DFT results

1. orthorhombic GeSiTi (Fdd2, no. 43): PBEsol mean atomic volume 14.7 Å3/atom
2. Cs4SnPb3I12 (Im-3m): PBEsol mean atomic volume 48.5 Å3/atom
3. C16 Zr2Ni (I4/mcm): PBEsol mean atomic volume 17.6 Å3/atom; vs experimental value: volume = 18.47 Å³/atom (diffraction)
4. NiHgAl4 (R-3m): MACE-MPA-0 (machine-learned potential) mean atomic volume 17.7 Å3/atom